DFT results

With AM05, we obtain for a (010)-oriented surface of ZnPtSr [No. 62] (6.7 Å slab) an E_vac − EF of 2.59 eV.
Calculations on a neutral manganese vacancy defect (VMn) in MnTlCs₂Cl₆ [No. 225] (40 atoms per supercell, pure elements as reference) with DFT (r2SCAN) yield a defect formation enthalpy ΔHf of 3.53 eV.
Calculations on the (100) surface of BaSrSi [Pnma] (8.4 Å film) with SG4 yield an electron affinity (EA) of 1.69 eV.
With EAM (force field), we obtain for a (100)-oriented surface of Pd₂CoFe [No. 139] (5.6 Å slab) an E_surf of 1.75 J/m².
With DFT-PBEsol, we obtain for an indium-on-copper substitution (InCu) in infinite-layer CuSrO₂ [No. 123] (site fraction 1/8) (remark: doubtful: the cells may be in different spin or electronic states, so their differences needn't come from the stated change) an electronic DOS in a window of about ±0.4 eV centered on the Fermi energy of 0.159 states/eV per atom.
Calculations on a (100)-oriented surface of SnAuBa [No. 44] (7.4 Å slab) with PET-OMat-S (machine-learned potential) yield an E_surf of 0.52 J/m².
Calculations on a (010)-oriented surface of Pd₂Y₇S₂ [No. 44] (7.4 Å slab) with hybrid DFT (HSE06) yield a computed band gap Eg of 0.00 eV.
Calculations on a nickel-on-tantalum substitution (NiTa) in 1T-tantalum(IV) sulfide (site fraction 1/9) with rVV10 yield a substitutional energy of 2.43 eV.
With vdW-DF-C09, we obtain for the (010) surface of LiCdInSe3 [Cm] (6.3 Å film) (remark: doubtful: it includes the strain energy of another functional's geometry) an E_surf of 0.55 J/m².
With DFT-PBEsol, we obtain for AlGa₂PAs₂ [No. 44] (biaxially strained by -1% in the (010) plane (tetragonal {100})) a computed max. energy gap near EF of 1.129 eV and a computed HOMO-LUMO energy gap ΔEHL of 1.129 eV.
Calculations on TiNb2Mo6 [P-1] with DFT-PBEsol yield an elastic-constant Debye temperature TD of 415.7 K.
Calculations on Ag substituting for Al in purple plague (AuAl2) [Fm-3m] (1 in 32) with DFT-PBEsol (remark: doubtful) yield a substitutional energy of 0.96 eV.
Calculations on I substituting for Se in MgAl2Se4 [I-4] (1 in 20) with optB88-vdW (remark: doubtful: it includes the strain energy of another functional's geometry) yield a substitutional energy of 2.13 eV.
With r²SCAN+D3(BJ)-ATM, we obtain for a 2D slab of ZrSSe [No. 31] (2 ML) a CBM effective mass of 0.71 mₑ.
Calculations on a platinum-on-silicon substitution (PtSi) in tantalum disilicide (TaSi₂) [No. 153] (site fraction 1/18) with DFT-PBEsol yield a substitutional energy of 0.73 eV.
Calculations on the (110) surface of cubic BAs [F-43m] (11.8 Å film) with PET-OMAD-S (machine-learned potential) yield an E_surf of 1.62 J/m².
With TASK, we obtain for a rhenium-on-silicon substitution (ReSi) in silicon dioxide (SiO₂) [No. 182] (Re doping level: 8.33%) (remark: doubtful: the cell's symmetry or starting geometry may have kept it from a lower structure) a computed HOMO-LUMO energy gap ΔEHL of 0.000 eV.
Calculations on cobalt monogermanide (CoGe) [No. 62] with hybrid DFT (HSE06) (remark: doubtful: it includes the strain energy of another functional's geometry) yield a formation energy of 0.06 eV/atom.
Calculations on Li substituting for Cu in Rh3CuAl4 [Pmmm] (1 in 4) with optB86b-vdW (remark: doubtful: it includes the strain energy of another functional's geometry) yield a substitutional energy of -0.05 eV.
Calculations on a neutral sulfur-on-selenium antisite (SSe) in ordered Cd₀.₅Hg₀.₅S₀.₅Se₀.₅ [No. 31] (32 atoms per supercell, pure elements as reference) with BLYP (remark: doubtful: it includes the strain energy of another functional's geometry) yield a defect formation enthalpy ΔHf of -0.35 eV.
Calculations on ScVB4 [P6/mmm] with hybrid DFT (HSE06) yield a computed band gap Eg of 0.00 eV.
With DFT-PBEsol, we obtain for a (001)-oriented surface of NiIrMo₂Ge₂ [No. 115] (18.9 Å slab) an electronic DOS in a window of about ±0.2 eV centered on the Fermi energy of 0.966 states/eV per atom, a spin polarization P close to the Fermi level of 4.58 % and a largest atomic spin magnetic moment of 0.685 Bohr magnetons.
With OFR2, we obtain for La2RhSe [R-3m] a computed band gap Eg of 0.00 eV.
Calculations on cubic perovskite UKO₃ with DFT-PBEsol yield a lattice parameter a of 4.285 Å. Measurements on it find a = 4.29 Å (perovskite).
Calculations on neutral nitrogen at an interstitial site (Nᵢ) in TiNiSi-type AlPdY (calculated in a cell of 24 atoms) with HSEsol yield an electronic DOS in a window of about ±0.4 eV centered on the Fermi energy of 0.362 states/eV per atom.
With DFT-PBEsol, we obtain for AlPdGd [No. 189] a lattice parameter a of 7.039 Å, a unit cell dimension c of 4.114 Å, a volumetric mass density of 8.202 g/cc, an average distance from each atom to its closest neighbor of 2.768 Å and a min. internuclear distance of 2.641 Å. When it is measured, a = 7.2, c = 4.027 Å (295 K, XRD).
With rVV10, we obtain for a magnesium-on-lithium substitution (MgLi) in LiO₈ [No. 2] (site fraction 1/4) (remark: doubtful: a missing or small moment may come from starting with too little spin, or none) an electronic DOS in a window of about ±0.4 eV centered on the Fermi energy of 0.348 states/eV per atom.
With hybrid DFT (HSE06), we obtain for rock-salt indium(II) telluride an electronic DOS in a window of about ±0.4 eV centered on the Fermi energy of 0.384 states/eV per atom.
With r²SCAN+D3(BJ)-ATM, we obtain for a platinum-on-tantalum substitution (PtTa) in wolframite indium orthotantalate (Pt doping level: 12.5%) a total magnetic moment per cell of 1 Bohr magnetons and a largest atomic spin magnetic moment of 0.327 Bohr magnetons.
With DFT (r2SCAN), we obtain for a neutral oxygen vacancy defect (VO) (site 3 of 3) in SnMn₄O₈ [No. 12] (26 atoms per supercell, pure elements as reference) (remark: not the ground state) a defect formation enthalpy ΔHf of 3.78 eV.
Calculations on a neutral titanium-on-hafnium antisite (TiHf) in TiHf₂Si₂ [No. 127] (30 atoms per supercell, pure elements as reference) with DFT (r2SCAN) yield a defect formation enthalpy ΔHf of 0.25 eV.
With SOGGA, we obtain for CoNbTa [No. 69] (remark: doubtful: it includes the strain energy of another functional's geometry) a formation energy of -0.22 eV/atom.